First-principles data

PBEsol predicts that TaN (space group P-62m) has a volume of 11.2 A^3/atom. In the lab, TaN (P-62m) shows a volume of 11.34 Å³/atom (diffraction).
PBE predicts that tetragonal HfSiC2 (space group P-4m2) has a C44 of 31.47 GPa, a Hill-averaged Poisson ratio of 0.372, a vL (polycrystal) of 5.702 km/s, a shear sound speed (polycrystalline) of 2.570 km/s and a θD from the mean sound velocity of 366.4 K.